Calculated properties

| Compound | Symmetry | Case | Method | Remark | Result | experiment |
|---|---|---|---|---|---|---|
| Hg3Se2Cl2 | I213 | - | PBEsol+D3(BJ) | - | calculated widest gap near the Fermi level 1.942 eV; calculated gap between filled and empty levels 1.942 eV | band gap = 3.2 eV (diffuse reflectance) |
| TiRuAgAl | I-4m2 | neutral Ru-on-Ag antisite, 36-atom cell, from the pure elements | rev-vdW-DF2 | doubtful: it includes the strain energy of another functional's geometry | formation energy -1.91 eV | - |
| tetragonal AlRu4Nb3(110) slab | P4/mmm, #123 | 6.5 Å thick film | r2SCAN meta-GGA | - | density of states within about 0.2 eV of the Fermi level 0.635 states/eV per atom | - |
| BaIn2Te4 | P4/nbm | (101) surface, 13.6 Å film | DFT (PBEsol) | - | calculated band gap 0.99 eV | - |
| Fr2KFeF6 | Fm-3m | Rb substituting for K, 1 in 4 | DFT (PBEsol) | - | substitution energy 0.21 eV | - |
| tetragonal SnV3 | P4/mmm, #123 | arsenic at the tin position (As_Sn), 1 in every 8 substituted | HSE06 hybrid DFT | - | density of states within about 0.4 eV of the Fermi level 0.637 states/eV per atom | - |
| rhombohedral InTi3S6(11-20) slab | R-3, #148 | 11.6 Å thick film | rev-vdW-DF2 | - | work function 5.26 eV | - |
| Rh3Zn | I4/mmm | Li substituting for Zn, 1 in 8 | MACE-MPA-0 (machine-learned potential) | - | substitution energy 0.38 eV | - |
| trigonal Zr6CO2(10-10) slab | P-31m, #162 | 4.9 Å thick film | DFT (PBEsol) | - | work function 3.21 eV | - |
| ilmenite TiNiO3 | - | - | r2SCAN meta-GGA | not the ground state | formation energy -2.48 eV per atom | formation enthalpy = -1202.4 kJ/mol (298 K) |
| In2MgSr3 | - | film with its surfaces parallel to the (110) planes, ~9 Å thick, outermost In replaced by Al | SOGGA | - | calculated band gap 0.00 eV | - |
| tetragonal GaIrZr4 | I422, #97 | neutral boron interstitial (B_i), supercell size: 24 atoms | SG4 | - | density of states within about 0.4 eV of the Fermi level 1.020 states/eV per atom | - |
| cubic OsSr2H6 | Fm-3m, #225 | neutral osmium self-interstitial (Os_i), supercell size: 72 atoms | r2SCAN meta-GGA | - | largest shift of a host atom 0.180 Å | - |
| tetragonal ZnNiIrTa | I-4m2, #119 | - | HSE06 hybrid DFT | doubtful: it includes the strain energy of another functional's geometry | formation energy -0.51 eV per atom | - |
| rhombohedral GaTi2C | R3m, #160 | - | r2SCAN meta-GGA | - | volume 13.6 Å³ per atom | - |
| monoclinic Bi6AuPt | C2/m, #12 | neutral gold monovacancy (V_Au), supercell size: 32 atoms | r2SCAN+SOC | - | density of states within about 0.4 eV of the Fermi level 0.474 states/eV per atom | - |
| monoclinic NbSeBr3 | P2/c, #13 | neutral niobium self-interstitial (Nb_i), supercell size: 40 atoms | r2SCAN+D3(BJ)-ATM | - | net spin moment of the cell 1 μB; largest spin moment on one atom 0.976 μB | - |
| hexagonal CaBa5(10-10) slab | P-62m, #189 | 6.4 Å thick film | r2SCAN+SOC | doubtful: the cells may differ in a second way, such as a distortion that only some of them made, so their differences needn't come from the stated change | surface energy 0.34 J/m² | - |
| CoNi | R-3m | (0001) surface, 8.0 Å film | r2SCAN meta-GGA | - | calculated band gap 0.00 eV | - |
| trigonal Sn4AsTe7 | P-3m1, #164 | sulfur at the tellurium position (S_Te) (site 4 of 4), 1 in every 21 substituted | rVV10 | - | substitution energy -0.04 eV | - |
| Sn3Si4C3 | P1 | neutral C vacancy (site 3 of 3), 30-atom cell, from the pure elements | r2SCAN meta-GGA | - | formation energy 0.96 eV | - |
| rhombohedral Ru5Mo2(11-20) slab | R-3m, #166 | 5.4 Å thick film | r2SCAN meta-GGA | - | surface energy 2.76 J/m² | - |
| coesite (SiO2) | - | lithium at the silicon position (Li_Si) (site 1 of 2), 1 in every 8 substituted | r2SCAN meta-GGA | - | net spin moment of the cell 3 μB; largest spin moment on one atom 0.682 μB | - |
| trigonal Ga2In4Te3Se3 | P3m1, #156 | phosphorus at the tellurium position (P_Te) (site 3 of 3), 1 in every 9 substituted | DFT-LDA | doubtful: it includes the strain energy of another functional's geometry | substitution energy 0.97 eV | - |